DFT results

1. CdO [F-43m]: DFT-LDA volume per atom 15.8 Å³ per atom; vs experiment: CdO (Fm-3m): volume 12.94 Å³/atom (diffraction)
2. RuNb3O8 [Immm]: DFT (r2SCAN) volume per atom 11.5 Å³ per atom
3. NbCrNaO5 [C2/c]: PBE+U volume per atom 13.8 Å³ per atom
4. Ge3Si7 [Imm2], +3% biaxial strain in the (001) plane: DFT (PBE) volume per atom 22.2 Å³ per atom
5. CdHg2S3 [Cm]: PBEsol+D3 volume per atom 24.6 Å³ per atom
6. MgZnO2 [R-3m]: PBE+D3(BJ) volume per atom 9.6 Å³ per atom
7. VMo2WSe8 [P-6m2]: PBE+D3(BJ) volume per atom 19.6 Å³ per atom
8. W2VSi6 [C2/m]: PET-OMat-S (machine-learned potential) volume per atom 13.4 Å³ per atom
9. MoTa [Cmmm], +2.25% biaxial strain in the (100) plane: DFT (PBE) volume per atom 17.3 Å³ per atom
10. CdZnSeTe [Pm], -2% biaxial strain in the (001) plane: PET-MAD-S 1.6+D3(BJ) (machine-learned potential) volume per atom 27.4 Å³ per atom
11. L12 LaPb3 [Pm-3m]: DFT-LDA volume per atom 28.2 Å³ per atom; vs experiment: volume 30.16 Å³/atom (diffraction)
12. AlCuC2O6 [R-3]: MACE-MPA-0 (machine-learned potential) volume per atom 9.7 Å³ per atom